Computed values

Formula; Space group; Case; lab value; Method; Remark; Result
SnMn3; No. 194; alternating spin-up and spin-down (0001) planes; -; PW91; -; net spin moment 0.00 μB per atom
MoCrN2; No. 164; -; -; PW91; -; density of states N(E) averaged over approximately EF ± 0.2 eV 0.650 states/eV per atom
W6PtCu; Pm-3; -; -; PET-OMat-S (machine-learned potential); without LO-TO splitting; highest phonon wavenumber at q = 0 (without LO–TO splitting) 246 cm^-1
Rb3VSi2O7; Cmcm; -; -; r²SCAN; -; net spin moment 0.16 μB per atom
Th2Sn3Bi3; R-3m; +1.5% uniaxial strain along [0001]; -; PET-OMat-S (machine-learned potential); -; "E_strain 1.436 meV/atom; stress along the uniaxial loading direction (positive for tension) 1.062 GPa"
AlB2-type erbium disilicide; -; -; -; DFT-LDA; -; net spin moment 0.82 μB per atom
Ga2InN3; No. 8; -; -; GGA-PBEsol; -; cell volume per atom 12.7 Å3/atom
wurtzite cadmium monoxide; -; -; CdO (Fm-3m): volume 12.94 Å³/atom (diffraction); PBE+SOC; -; cell volume per atom 17.0 Å3/atom
PbTiCSn; No. 25; -; -; PBE+D3(BJ); doubtful; ⟨vF⟩ 4.045 10⁵ m/s
In2TeP; Imma; at 8 GPa; -; DFT-LDA; -; cell volume per atom 22.0 Å3/atom
NiPdCo2; No. 187; -; -; GGA-PBE; -; "density of states N(E) averaged over approximately EF ± 0.2 eV 1.086 states/eV per atom; ⟨vF⟩ 2.994 10⁵ m/s; spin polarisation near the Fermi level -70.72 %; max. atomic spin moment ms 1.832 μ_B; unscreened plasma energy averaged over polarisation directions 6.012 eV; free-carrier plasma energy in the ab plane 6.377 eV"
Pd2NdSi2; No. 139; +1.6% equibiaxial strain in (001); -; GGA-PBEsol; -; cell volume per atom 17.5 Å3/atom
TiCs2PCl; No. 187; -; -; GGA-PBEsol; -; "density of states N(E) averaged over approximately EF ± 0.2 eV 0.550 states/eV per atom; spin polarisation near the Fermi level 82.51 %; max. atomic spin moment ms 1.238 μ_B"
NbTa5IrPt; Pmm2; -; -; GGA-PBE; -; cell volume per atom 17.3 Å3/atom
Ni2B (dinickel boride); No. 140; -1% equibiaxial strain in (100); -; PET-OMAD-S (machine-learned potential); -; "E_strain 2.108 meV/atom; mean biaxial stress (tension positive) -3.953 GPa"
Ti3ZrO8; No. 10; -3% equibiaxial strain in (010); -; GFN1-xTB (tight binding); -; cell volume per atom 9.5 Å3/atom
Mo2W2SeTe7; No. 156; -; -; DFT-LDA; doubtful: it includes the strain energy of another functional's geometry; formation energy per atom -0.24 eV/atom
Nb (columbium); No. 225; -; -; r²SCAN; -; ⟨vF⟩ 5.242 10⁵ m/s
AlIn7P7As; No. 6; +0.5% equibiaxial strain in (001); -; MACE-MPA-0 (machine-learned potential); -; cell volume per atom 26.3 Å3/atom
AlGaIn2N4; No. 156; -; -; GW (G0W0@PBE); -; calculated Eg^dir 0.949 eV
ZrSn4Ge3; No. 156; -; -; AM05; doubtful: it includes the strain energy of another functional's geometry; formation energy per atom 0.24 eV/atom
AlGa2InO6; No. 8; ε = +3% along [010], all other strain components zero; -; r²SCAN; -; electron effective mass 0.27 m0
AlNiTa; No. 65; -; -; WC; -; density of states N(E) averaged over approximately EF ± 0.2 eV 0.782 states/eV per atom
NbTa3O10; No. 6; -1.6% equibiaxial strain in (001); -; DFT-LDA; -; calculated band gap 1.74 eV